First-principles data

| crystal | space group | system | theory | remark | volume per atom [Å³/atom] | experiment |
|---|---|---|---|---|---|---|
| Co3PdNi2 | #38 | - | PET-OMat-S (machine-learned potential) | - | 11.7 | - |
| BiGaTeO6 | #149 | - | DFT-LDA | - | 12.5 | - |
| In2O3 | C2/m | at 5 GPa | PET-OMat-S+D3(BJ) (machine-learned potential) | - | 12.2 | In2O3 (R-3c) at ambient pressure: volume 12.61 Å³/atom (diffraction) |
| Ti2Fe2Ir2SnAl | #115 | - | HISS | doubtful: the cells may be in different spin or electronic states, so their differences needn't come from the stated change | 14.0 | - |
| C4H20B4Cl2N2O6 | #2 | under an applied pressure of 3 GPa | r2SCAN+D3(BJ) | - | 7.9 | - |
| Zr2S | #194 | under an applied pressure of 2.5 GPa | PET-MAD-S 1.6 (machine-learned potential) | - | 20.0 | - |
| Zr2Ti4GeAs2 | #38 | (001) biaxial strain, ε = +1% | DFT (PBEsol) | - | 17.4 | - |
| Sc2Ti2O7 | Fd-3m | - | CHGNet 0.3.0 (machine-learned potential) | - | 10.9 | - |
| GeSi5 | P-3m1 | - | WC | - | 20.5 | - |
| C16H22Br6F2As2Sn | P-1 | - | r2SCAN+D3(BJ) | - | 13.6 | - |
| In5AlN4P2 | P3m1 | +2% uniaxial strain along [11-20] | PET-OMat-S (machine-learned potential) | - | 18.3 | - |
| CoPTe | #198 | - | HSE06 hybrid DFT | - | 16.3 | - |
| CaTeO3 | P21/c | - | MACE-MPA-0 (machine-learned potential) | - | 16.2 | CaTeO3 (P-1): volume 16.44 Å³/atom (250 K, diffraction) |
| Rb2SrCdBi2 | P-4m2 | - | WC | - | 39.0 | - |
| PtCo4Ni3 | #156 | - | HSE06 hybrid DFT | - | 12.4 | - |
| Sr4Al5Ga | #38 | - | SevenNet-0 (machine-learned potential) | - | 30.2 | - |
| La8Sb3As2S3 | C2/m | +1% uniaxial strain along [001] | r2SCAN meta-GGA | - | 30.5 | - |
| Al3BiTe2 | I4/mmm | - | r2SCAN meta-GGA | - | 25.2 | - |
| L10 NiFe | P4/mmm | - | SevenNet-l3i5 (machine-learned potential) | - | 11.3 | volume 11.49 Å³/atom (diffraction) |
| VNi5 | #12 | - | HSE06 hybrid DFT | - | 10.7 | - |
| HfZr3P4 | #156 | - | PET-OMAD-S (machine-learned potential) | - | 18.0 | - |
| K3NaNb4O12 | #229 | - | r2SCAN+rVV10 | - | 12.6 | - |
| alpha-Cs2CdI4 | P21/m | - | PET-MAD-S 1.6+D3(BJ) (machine-learned potential) | - | 47.5 | volume 48.66 Å³/atom (295 K, diffraction) |
| CaZnSi | #194 | (0001) biaxial strain, ε = -1.5% | PET-OMAD-S (machine-learned potential) | - | 20.1 | - |